DFT results

DFT (PBEsol) run on AlZrSc₂C₂ (P6₃/mmc) finished: formation energy per atom = -0.61 eV per atom
DFT (r2SCAN) run on HfMgN₂ (I4₁/amd) finished: cell volume per atom = 11.2 Å³ per atom
r²SCAN+rVV10 run on TlI₃ (C2/m) finished: min. optical phonon freq. (Γ point) = 26 cm^-1, frequency of the highest optical mode at the Γ point (LO–TO splitting included) = 154 cm^-1
DFT (r2SCAN) run on ScH₃ (Pm3̄n) finished: calculated electronic band gap = 0.35 eV
r²SCAN+rVV10 with independent particles and HSE06's gap run on chalcopyrite CdSiAs₂, gap: HSE06, wavelength: 589, thickness: 500 finished: ε∞ (IPA) = 10.66 [expt.: electronic permittivity 11.6 (in the basal plane)]
r²SCAN+rVV10 run on K₃BN₂ (Pnnm) finished: calculated Kane energy EP of the lowest direct interband transition = 0.00 eV
r²SCAN+rVV10 run on ordered Na₀.₅Li₀.₅BeF₃ (C2/c) finished: total magnetic moment per atom = 0.00 Bohr magnetons per atom
r²SCAN+rVV10, from the optical spectrum run on SnPd₂Te₃Se₃ (R3) finished: intraband plasma energy ħω_p = 2.76 eV
DFT (PBEsol) run on AlNaSiO₄ (I4̄) (remark: without LO-TO splitting) finished: top zone-centre optical mode = 946 cm^-1
DFT (r2SCAN) run on WTi₃Zr₃Sb₂ (P6̄2m) finished: formation energy per atom = -0.44 eV per atom
r²SCAN with independent particles and HSE06's gap, where absorption reaches 1 per μm run on Cs₂O₂ (Immm) (remark: by direct transitions alone, 0.48 eV above the indirect gap) finished: photon energy at α = 1 × 10⁴ cm⁻¹ = 3.62 eV
DFT (r2SCAN) run on InYb₂N (Cmcm) finished: formation energy per atom = -1.10 eV per atom
r²SCAN+D4 run on Hg₃S₂C₂N₂ (C2/m) finished: min. optical phonon freq. (Γ point) = 18 cm^-1, frequency of the highest optical mode at the Γ point (LO–TO splitting included) = 2154 cm^-1
r²SCAN+U+rVV10 run on RbMnCl3 (Pm-3m) finished: cell volume per atom = 25.5 Å³ per atom
evGW0 run on ordered inverse spinel SnZn₂O₄ (P4₁22) finished: calculated electronic band gap = 4.04 eV
PBEsol, at 300 K with vibrations run on AlCuY (P6̄2m) finished: V(300 K) from PBEsol including phonons = 18.78 Å³ per atom
DFT (r2SCAN) run on Pd₅B₂ (C2/c) finished: theoretical density = 10.58 g/cm^3, energy relative to the most stable decomposition products = 8 meV/atom, cohesion energy = 4.96 eV per atom, density of states at the Fermi level = 0.31 per eV per atom [expt.: density 10.684 g/cm³ (X-ray)]
r²SCAN+rVV10 run on Be₂MgCl₆ (Ccce) finished: theoretical density = 2.19 g/cm^3, cohesion energy = 3.77 eV per atom
hybrid DFT (HSE06) run on Pb2ThO4 (I4/mmm) finished: formation energy per atom = -2.30 eV per atom
r²SCAN, harmonic run on ScO (Fm3̄m) finished: min ω_opt(Γ) (r2SCAN, < 0 if imaginary) = 481 cm^-1, highest zone-centre mode frequency from r²SCAN, neglecting LO–TO splitting = 481 cm^-1, lowest r2SCAN phonon frequency at zone-boundary points q = G/2 (negative if imaginary) = 123 cm^-1, most negative vibrational frequency with the r2SCAN meta-GGA (0 if all frequencies are real) = 0 cm^-1, ω_max (r2SCAN) = 481 cm^-1, phonon DOS centroid (r2SCAN) = 309 cm^-1
r²SCAN+rVV10 run on AuTi₃O (Pm3̄m) finished: theoretical density = 8.57 g/cm^3, energy relative to the most stable decomposition products = -41 meV/atom, cohesion energy = 5.73 eV per atom, density of states at the Fermi level = 0.65 per eV per atom
HSE06+D3 run on Bi₂TeS₂ (R3m) finished: calculated minimum direct band gap = 1.08 eV, theoretical density = 7.38 g/cm^3, energy relative to the most stable decomposition products = 27 meV/atom
r²SCAN+rVV10 run on Cu₄Na₃Se₄ (C2/m) finished: energy width ΔE of the transparent range above the lowest plasmon resonance = 0.04 eV, width of the spectral range with hyperbolic behavior = 1.24 eV, C* value in CIELAB colour space = 1, CIE L* = 53, CIE a* = -1, b* (yellowness/blueness) = 1
DFT (r2SCAN) run on ordered Ba₀.₇₅Sr₀.₂₅O (Pmmm) finished: cell volume per atom = 20.3 Å³ per atom
DFT (r2SCAN) run on SnZr₂Sc (Cmcm) finished: formation energy per atom = -0.41 eV per atom
DFT (r2SCAN) run on NbHfP (Pnma) finished: fraction of incident solar radiation absorbed by a flat surface = 44 %, Q_LSP (−ε′/ε″) at 633 nm = 0.00, reflectance at 633 nm = 54 %, visible light transmission (VLT) at 10 nm film thickness = 19 %, absolute reflectance anisotropy between polarizations at 633 nm = 5 points
r²SCAN+rVV10 run on AuPtCa₂As₂ (P6̄m2) finished: total magnetic moment per atom = 0.00 Bohr magnetons per atom
DFT (r2SCAN) run on YHSe (P6̄m2) finished: theoretical density = 5.61 g/cm^3, energy relative to the most stable decomposition products = -88 meV/atom, cohesion energy = 4.66 eV per atom
DFT (r2SCAN) run on ordered K₀.₅Na₀.₅NbO₃ (R3) finished: electronic contribution to the dielectric constant = 4.92 [expt.: K0.5Na0.5NbO3 (alloy, Amm2): electronic permittivity 4.8 (99% dense, 295 K, oscillator fit to infrared reflectivity and THz spectra)]
DFT (PBEsol) run on Zr₃RbC₂O₂ (P6₃/mmc) finished: total magnetic moment per atom = 0.00 Bohr magnetons per atom
DFT (r2SCAN) run on Nb₅B₃C (Amm2) finished: calculated electronic band gap = 0.00 eV
DFT (r2SCAN) run on ordered LiIn₁.₅Al₀.₅ (Pmma) finished: calculated electronic band gap = 0.00 eV